Simulation summary

When MgZnO2 (P4/mmm) is calculated with MACE-MPA-0+D3(BJ) (machine-learned potential), the mean atomic volume is 9.7 Å³/atom.

We ran r2SCAN meta-GGA on rhombohedral Si2CSn (R3m, No. 160) and found that its mean atomic volume is 18.0 Å³/atom.

When orthorhombic NbZrTiN3 (Fmm2, No. 42) is calculated with GGA-PBEsol, the mean atomic volume is 10.6 Å³/atom.

When Fe2P-type Pt2Ge is calculated with GGA-PBE, the mean atomic volume is 15.8 Å³/atom.

When monoclinic ZrSn2S6 (C2/m, No. 12) is calculated with r2SCAN+D3(BJ), the mean atomic volume is 23.1 Å³/atom.

We ran GGA-PBE on MoWO6 (P4mm) and found that its mean atomic volume is 14.4 Å³/atom.

We ran PET-OMat-S (machine-learned potential) on trigonal NiCuIn (P3m1, No. 156) and found that its mean atomic volume is 14.4 Å³/atom.

We ran GGA-PBE on orthorhombic Sc3S2N (Immm, No. 71) and found that its mean atomic volume is 15.7 Å³/atom.

When monoclinic Tl3Al2GaSe5Te (Cm, No. 8) is calculated with r2SCAN+D3(BJ), the mean atomic volume is 28.7 Å³/atom.

We ran GGA-PBEsol on TaGe2 (P6222) and found that its mean atomic volume is 15.8 Å³/atom. In experiments on it, the volume is 15.79 Å³/atom (diffraction).

When tetragonal ordered Ba0.5Sr0.5TiO3 (I4mm, No. 107) is calculated with optB88-vdW, the mean atomic volume is 12.7 Å³/atom.

We ran DFT-LDA on cubic ordered Fe2Si0.5Ge0.5O4 (F-43m, No. 216) and found that its mean atomic volume is 9.7 Å³/atom.